Simulation summary

Formula  Symmetry  Case  measured  Theory  Result
cubic platinum monosilicide  F-43m, no. 216  -  PtSi (Pnma): volume = 14.95 Å³/atom (diffraction)  SevenNet-0 (machine-learned potential)  V/N 20.3 A^3/atom
monoclinic AuFeV2O7  C2, no. 5  +1.5% biaxial strain parallel to (001), zero out-of-plane strain  -  DFT-PBE  magnetization M 0.45 μB per atom
monoclinic SnSi2O6  C2, no. 5  -  -  rigid-ion Morse (force field)  V/N 14.8 A^3/atom
cubic ditantalum silicide  Fm-3m, no. 225  -  -  DFT-PBE  minimum optical phonon frequency ω_min at the Γ point (imaginary modes negative) 113.8 1/cm